DFT results

| formula | symmetry | system | lab value | theory | result |
|---|---|---|---|---|---|
| Sn₄S₅Se₃ | No. 8 | -1% biaxial strain parallel to (001) | - | GGA-PBE | volume 25.8 Å³/atom |
| TiTaCo₆ | No. 123 | under uniaxial strain of -1% in the [100] direction | - | EAM (force field) | energy relative to the unstrained cell 0.401 meV/atom; uniaxial stress, positive in tension -1.020 GPa |
| 2H-Ge | - | +2.4% biaxial strain parallel to (0001) | unstrained Ge (Fd-3m): volume 22.63 Å³/atom (298 K, diffraction) | SevenNet-l3i5 (machine-learned potential) | volume 24.6 Å³/atom |
| VWO₅ | No. 25 | - | - | GGA-PBE | longest distance from V to its first shell of neighbours 1.766 Å |